Computed values

- t-zirconium oxide, -4.5% equibiaxial strain in (100), other strain components zero: DFT (LDA) (remark: doubtful) hole mass (harmonic mean over directions) 1.025 m_e
- chalcopyrite copper gallium selenide, +3% strain along [110], no Poisson relaxation: DFT-PBEsol uniaxial stress, positive in tension 3.326 GPa
- BN$_2$Sc in P3m1: DFT-PBE volume 10.3 Å³ per atom
- CdH$_2$O$_2$ in P$\bar{3}$m1, -0.5% axial strain in the [0001] direction: GW (G0W0 from PBE) computed band gap 3.26 eV [measured: CdH2O2 (P-3m1): band gap 4.45 eV (nanostructure, 40 nm, optical absorption)]
- wurtzite zinc telluride in P6$_3$mc: MACE-MPA-0 (machine-learned potential) shear modulus (Hill average) 20.79 GPa, Young's modulus (Hill average) 54.32 GPa, elastic constant C11 76.68 GPa, elastic constant C12 36.88 GPa, elastic constant C13 26.40 GPa, elastic constant C33 88.12 GPa [measured: ZnTe (F-43m): shear modulus 23.4 GPa, Young's modulus 60 GPa (polycrystal, 298 K)]
- iridium nickel silicide (IrNi$_3$Si$_4$) in Pm: MACE-MPA-0 (machine-learned potential) lowest optical phonon at the zone centre (negative if imaginary) 107.3 cm⁻¹
- HfSSe in P3m1: PET-OMAD-S+D3(BJ) (machine-learned potential) volume 21.4 Å³ per atom
- InAlN2 in P3m1, +2% biaxial strain in the (10-10) plane: PET-MAD-S 1.6 (machine-learned potential) energy relative to the unstrained cell 10.68 meV/atom, mean in-plane stress, positive in tension 6.470 GPa
- GeSc$_2$Se$_4$, nanosheet, strained +0.75% along both in-plane axes: DFT-HSE06 computed band gap 0.49 eV
- mercury cadmium telluride (Hg$_2$CdTe$_3$) in C2, biaxially strained by -1.2% in the (001) plane: DFT-PBE longest distance from Hg to its first shell of neighbours 2.740 Å, strain normal to the (001) plane 0.760 %
- vanadium titanium silicide (VTiSi) in F$\bar{4}$3m: PW91 net magnetic moment 1.17 μB per atom
- Fe-Pd-Co compound FePdCo$_2$ in I4/mmm: WC net magnetic moment 1.62 μB per atom
- PdAg3 in I4/mmm, +3% uniaxial strain along [001], other dimensions held: DFT-PBE density of states within about 0.2 eV of the Fermi level 0.303 states/eV per atom, mean Fermi velocity 9.820 10⁵ m/s, energy relative to the unstrained cell 6.024 meV/atom, uniaxial stress, positive in tension 3.626 GPa
- Ga2Al2Sb3As in R3m: DFT-PBE (remark: without LO-TO splitting) highest zone-center phonon frequency 341 cm⁻¹
- tungsten aluminum nitride (W$_2$AlN) in P6$_3$/mmc: DFT-PBEsol lowest optical phonon at the zone centre (negative if imaginary) 15.36 cm⁻¹
- Cd$_5$MgS$_3$Se$_3$ in P3m1: DFT-PBE hole mass (harmonic mean over directions) 0.301 m_e
- barium magnesium zirconium antimonide (Ba$_3$Mg$_2$Zr$_3$Sb$_{10}$) in Amm2: MS2 density of states within about 0.4 eV of the Fermi level 0.541 states/eV per atom
- CeSi (cerium monosilicide) in Pnma: CHGNet 0.3.0 (machine-learned potential) volume 22.9 Å³ per atom [measured: volume 24.42 Å³/atom (diffraction)]
- S$_3$Se$_2$Zn$_5$ in R3m: DFT (LDA) formation energy -0.75 eV per atom
- tantalum niobium nitride (Ta$_2$Nb$_3$N$_5$) in Cm, biaxially strained by +1% in the (001) plane: DFT-PBE lattice constant a 12.77 Å, lattice constant b 2.987 Å, lattice constant c 5.845 Å, density 10.64 g/cm³, mean distance to the nearest neighbour 2.227 Å, shortest distance from Nb to its first shell of neighbours 2.223 Å
- vanadium iron aluminum boride (V$_6$Fe$_4$Al$_2$B) in Fd$\bar{3}$m: DFT-PBE volume 12.2 Å³ per atom
- yttrium scandium aluminum nitride (YSc$_2$AlN$_4$) in R$\bar{3}$m: DFT-r2SCAN mean electron effective mass 0.29 electron masses
- CsCl-type CsH in Pm-3m, +2.25% shear strain between [110] and [001]: DFT (LDA) energy relative to the unstrained cell 0.384 meV/atom, shear stress 0.228 GPa
- PdCo2Ni in Pmm2: PET-OMat-S (machine-learned potential) lowest optical phonon at the zone centre (negative if imaginary) 115.1 cm⁻¹
- cubic cesium tin tribromide, biaxially strained by +1% in the (110) plane: optB86b-vdW (remark: doubtful: the result may have an error that comes from the set-up or the analysis) mean electron effective mass 0.14 electron masses
- Mo$_4$S$_3$Se$_4$Te in Cm: PBE+D3(BJ) formation energy -0.73 eV per atom
- ClGa$_2$P in R$\bar{3}$m: PET-OMAD-S (machine-learned potential) elastic constant C11 83.93 GPa, elastic constant C12 45.64 GPa, elastic constant C13 38.26 GPa, elastic constant C33 86.43 GPa, elastic constant C44 -3.92 GPa
- HfSSe$_3$Sn in P3m1: DFT (LDA) (remark: doubtful: it includes the strain energy of another functional's geometry) formation energy -0.96 eV per atom
- Li$_4$TiO$_4$ (lithium orthotitanate) in Cmcm, +1% axial strain in the [001] direction: DFT (LDA) (remark: doubtful: the k-points may have missed a band edge, or a crossing of bands) mean electron effective mass 3.76 electron masses
- AgFeO$_2$ (silver iron oxide) in R$\bar{3}$m, +3% axial strain in the [1$\bar{1}$00] direction: DFT-r2SCAN net magnetic moment 0.56 μB per atom
- strontium iron phosphide (SrFe$_2$P$_2$) in I4/mmm: DFT-PBEsol density of states within about 0.2 eV of the Fermi level 0.474 states/eV per atom, Drude plasma energy (mean over directions) 3.337 eV, Drude plasma energy (in the basal plane) 3.425 eV, Drude plasma energy (along c) 3.155 eV, resistivity times mean free path, ρλ (mean over directions) 18.12 10⁻¹⁶ Ω m², resistivity times mean free path, ρλ (in the basal plane) 17.57 10⁻¹⁶ Ω m²
- Pb2TiCrO6 in P4/mmm: WC formation energy -2.09 eV per atom